When PtPd3Ni4 [I4/mmm] (-3% biaxial strain in the (001) plane) is calculated with SevenNet-l3i5 (machine-learned potential), the volume is 13.1 Å³/atom.

We ran DFT-PBEsol on W2CoAg [Pmm2] (at 2 GPa) and found that its volume is 14.2 Å³/atom.

We ran DFT-PBEsol on Pt<sub>2</sub>Mg<sub>4</sub>YSr [Amm2, #38] (uniaxial strain ε = -1% along [100]) and found that its density of states within about 0.2 eV of the Fermi level is 0.583 states/eV per atom, its energy relative to the unstrained cell is 0.413 meV/atom and its uniaxial stress, positive in tension is -0.598 GPa.

We ran PET-OMat-S (machine-learned potential) on Al<sub>4</sub>N<sub>2</sub>PAs [R3m, #160] ((11-20) biaxial strain, ε = +3.6%) and found that its volume is 16.4 Å³/atom.

We ran DFT-PBEsol on gamma-germanium nitride [Fd-3m, #227] ((110) biaxial strain, ε = -0.8%) and found that its onset of strong absorption (10 per μm) is 3.859 eV, its reflectance at 589 nm is 21.91 %, its refractive index at 589 nm is 2.760, its extinction coefficient at 589 nm is 0.003, its refractive index at 193 nm is 3.299 and its extinction coefficient at 193 nm is 1.358. Experiment gives unstrained Ge3N4 (Fd-3m) a refractive index of 2.4 (Brillouin scattering combined with laser ultrasonics).

When Ga<sub>3</sub>In<sub>2</sub>As<sub>2</sub>Sb<sub>3</sub> [R3m, #160] ((0001) biaxial strain, ε = -0.8%) is calculated with DFT-HSE06, the calculated band gap is 0.00 eV.

When C<sub>3</sub>H<sub>3</sub>BrN<sub>2</sub>S<sub>3</sub> [P2<sub>1</sub>/m, #11] (-1.5% equibiaxial strain in (001), other strain components zero) is calculated with rVV10, the hole mass (harmonic mean over directions) is 2.236 m_e, the energy relative to the unstrained cell is 0.885 meV/atom and the mean in-plane stress, positive in tension is -0.644 GPa.

When Nb3ZrSi2Sn2 [P-6m2] is calculated with DFT-r2SCAN (remark: doubtful), the density of states within about 0.4 eV of the Fermi level is 0.479 states/eV per atom.

When Sr<sub>3</sub>PSb [Pmmn, #59] is calculated with DFT-r2SCAN, the energy of formation is -1.26 eV/atom.

When Bi<sub>2</sub>MgO<sub>6</sub> [P-42<sub>1</sub>m, #113] is calculated with SOGGA, the volume is 13.1 Å³/atom.

When Hf2Ni6B [Fm-3m] is calculated with PET-OMat-S (machine-learned potential), the energy of formation is -0.44 eV/atom.

When La5Ag4Sn [P4/mmm] is calculated with vdW-DF3-opt2, the calculated band gap is 0.00 eV.

We ran DFT-PBEsol on Rb<sub>2</sub>SiH<sub>6</sub> [Fm-3m, #225] (cell parameters taken from Cs<sub>2</sub>SiH<sub>6</sub>) and found that its bulk modulus is 10 GPa.

We ran DFT-PBEsol on Cu<sub>2</sub>Ba<sub>3</sub>P<sub>4</sub> [C2/m, #12] (remark: doubtful) and found that its density of states within about 0.2 eV of the Fermi level is 0.389 states/eV per atom.

We ran PET-OMAD-S (machine-learned potential) on GaZr<sub>6</sub>Si [P-6m2, #187] and found that its lowest optical phonon at the zone centre (negative if imaginary) is 74.27 cm⁻¹.

When Ga2AsSb [Aem2] is calculated with DFT-PBEsol, the volume is 25.5 Å³/atom.

When NdGdO<sub>2</sub> [R-3m, #166] is calculated with DFT-PBEsol, the net moment is 2.62 μB/atom.

When SrCsP [P4/nmm, #129] is calculated with r2SCAN+D4, the hole mass (harmonic mean over directions) is 1.062 m_e.

We ran DFT-r2SCAN on Mn2Co2Al7 [C2/m] (+2% biaxial strain in the (001) plane) and found that its density of states within about 0.4 eV of the Fermi level is 0.391 states/eV per atom, its spin polarisation near the Fermi level is -26.18 %, its largest spin moment on one atom is 2.731 μB, its energy relative to the unstrained cell is 8.812 meV/atom and its mean in-plane stress, positive in tension is 5.004 GPa.

We ran DFT-PBEsol on MoSrPO<sub>2</sub> [P4/mmm, #123] (P = 4 GPa) and found that its density of states within about 0.2 eV of the Fermi level is 0.307 states/eV per atom.

We ran PBEsol+DMFT on CoPt4Ge3 [I4/mmm] (on the lattice of CoPt4Cu3) and found that its calculated band gap is 0.00 eV.

When AgLa<sub>2</sub>LiO<sub>2</sub>Te<sub>2</sub> [P-4m2, #115] is calculated with DFT-PBEsol, the energy of formation is -2.14 eV/atom.

We ran optB86b-vdW on PbAgLa<sub>2</sub> [Fm-3m, #225] and found that its density of states within about 0.2 eV of the Fermi level is 1.055 states/eV per atom, its mean Fermi velocity is 2.321 10⁵ m/s, its shear modulus (Hill average) is 14.90 GPa, its Young's modulus (Hill average) is 40.99 GPa, its elastic constant C11 is 65.44 GPa and its elastic constant C12 is 49.50 GPa.

When CuRuO<sub>3</sub> [R-3, #148] is calculated with DFT-PBEsol (remark: without LO-TO splitting), the top optical phonon is 581 cm-1.